Simulation summary

Crystal	Space group	Functional	Result	expt.
Rb2HgTe	Fm-3m	MS2	theoretical band gap 2.1 eV	-
Li2O	Fm-3m	G0W0+BSE	refractive index at λ = 589 nm from the Bethe–Salpeter equation 1.715	refractive index = 1.644 (at 589 nm, handbook value)